DFT results

Q: What does DFT-r2SCAN give for the (11-20) surface of Cd2Zn3S4Se [R3m] (7.9 Å film)?
A: The VBM depth below vacuum is 6.21 eV.

Q: What does DFT-PBE give for Ag5CuSn2 [Pmm2]?
A: The formation energy from the elements is 0.02 eV/atom.

Q: What does HSE06@PBE give for a two-dimensional (2D) nanosheet of ordered W$_{0.5}$Mo$_{0.5}$S$_2$ [No. 12] (3-layer stack)?
A: The VBM depth below vacuum is 5.42 eV.

Q: What does DFT-PBE give for Si$_4$Ge$_3$C [No. 215]?
A: The longitudinal sound velocity v$_l$ (polycrystalline) is 6.813 km/s, the v$_t$ (polycrystal) is 4.118 km/s and the θ$_D$ from the mean sound velocity is 513.1 K.

Q: What does GFN1-xTB (tight binding) give for a neutral Sn-on-C antisite (site 5 of 5) in SnSi4C5 [P3m1] (30-atom cell)?
A: The calculated maximum bandgap in the neighbourhood of the Fermi energy is 0.833 eV and the calculated energy of the lowest unoccupied state relative to the highest occupied state is 0.833 eV.

Q: What does DFT-HSE06 give for B1 lead(II) selenide?
A: The calculated maximum bandgap in the neighbourhood of the Fermi energy is 0.759 eV and the calculated energy of the lowest unoccupied state relative to the highest occupied state is 0.759 eV.
Experimentally, it has a band gap of 0.27 eV (powder, diffuse reflectance).

Task: estimate the DFT-PBEsol result for a Ge atom occupying a Ga lattice site (site 5 of 5) in ordered Ga$_{0.625}$Al$_{0.375}$As [No. 156] (1/15 substitution).
Answer: calculated energy of the lowest unoccupied state relative to the highest occupied state 0.000 eV

Task: estimate the DFT-PBEsol result for the (100) surface of monoclinic GaAlO3 [C2/m] (11.8 Å film).
Answer: electron affinity χ 3.93 eV